Computed values

With DFT-PBEsol, we obtain for Cu6MnO8 (R-3m) (on the lattice of Ni6MnO8) a total magnetic moment per atom of 0.18 μB/atom. Calculations on V2TiWO8 (P2/m) (under 8 GPa pressure) with DFT-PBE yield a total magnetic moment per atom of 0.27 μB/atom. Calculations on NiMn3F8 (P2/m) with AM05 yield a total magnetic moment per atom of 0.25 μB/atom. Calculations on spinel zinc thiochromite with DFT-PBE yield a total magnetic moment per atom of 0.86 μB/atom. When it is measured, the saturation moment per atom is 0.8571 μB (single crystal, in a saturating field, 1.5 K, pulsed-field magnetisation). With AM05, we obtain for NiCoO2 (P2/m) (+2.4% biaxial strain parallel to (100), zero out-of-plane strain) a total magnetic moment per atom of 0.00 μB/atom. Calculations on Pt2Co3LuSb (R-3m) with DFT-PBE yield a total magnetic moment per atom of 0.00 μB/atom. Calculations on ReMo3S8 (P-6m2) with PBE+D3(BJ) yield a total magnetic moment per atom of 0.02 μB/atom. With DFT-PBEsol, we obtain for a sheet of CrGeTe3 (-2.4% biaxial strain in its plane) (remark: doubtful: the k-mesh, or the interpolation on it, may be too coarse) a total magnetic moment per atom of 0.58 μB/atom. With DFT-HSE06, we obtain for SmSbTe (P4/nmm) (shear strain of +0.75% between the [110] and [001] directions) (remark: doubtful: the run may have ended in a false, metastable or unconverged electronic or spin state) a total magnetic moment per atom of 1.68 μB/atom. Calculations on Ti2NbMoO8 (C2/m) with DFT-PBEsol yield a total magnetic moment per atom of 0.15 μB/atom. Calculations on NiFeGeO4 (Pnma) with DFT-r2SCAN yield a total magnetic moment per atom of 0.00 μB/atom. With DFT-PBE, we obtain for cubic SrRuO3 (Pm-3m) a total magnetic moment per atom of 0.33 μB/atom. Experimentally, SrRuO3 (GdFeO3-type orthorhombic perovskite, Pnma) has a saturation moment per atom of 0.32 μB (approximate). With rVV10, we obtain for CrSe2 (P-3m1) a total magnetic moment per atom of 0.74 μB/atom. With r2SCAN+rVV10, we obtain for Co3La2 (Cmce) (under uniaxial strain of +0.8% in the [001] direction) a total magnetic moment per atom of 0.49 μB/atom. Calculations on GaV5C2 (I4/mcm) with DFT-PBE yield a total magnetic moment per atom of 0.00 μB/atom. With DFT-PBEsol, we obtain for CrAgTe2 (R3m) a total magnetic moment per atom of 0.75 μB/atom. With DFT-PBE, we obtain for C15 Co2Zr (ferromagnetically ordered) a total magnetic moment per atom of 0.11 μB/atom. Calculations on CrCuK4S4 (I222) (+2% biaxial strain parallel to (001), zero out-of-plane strain) with PW91 yield a total magnetic moment per atom of 0.30 μB/atom. Calculations on Mn3Ge (Pm-3m) (lattice fixed to that of Ni3Ge) with SCAN yield a total magnetic moment per atom of 1.41 μB/atom. As measured, unstrained Mn3Ge (D0_22, I4/mmm) has a saturation moment per atom of 0.23 μB (298 K, composition Mn3.4Ge). Calculations on TiVO4 (P21/m) (-1.5% biaxial strain in the (100) plane) with PBE+U yield a total magnetic moment per atom of 0.17 μB/atom. Calculations on Fe3CoPt4Ag4 (Pmm2) (on the lattice of Fe3CoPt4Ni4) with DFT-PBE yield a total magnetic moment per atom of 0.96 μB/atom. Calculations on Fe7Si4 (P-6m2) with DFT-r2SCAN yield a total magnetic moment per atom of 1.35 μB/atom. Calculations on AlCuRbN2 (P-4m2) with PW91 (remark: doubtful: the run may have ended in a false, metastable or unconverged electronic or spin state) yield a total magnetic moment per atom of 0.00 μB/atom. Calculations on FePt (Pm-3m) with DFT-PBE (remark: not the ground state) yield a total magnetic moment per atom of 1.72 μB/atom. Measurements on FePt (L1_0, P4/mmm) find a saturation moment per atom of 1.7 μB (approximate value, magnetometry).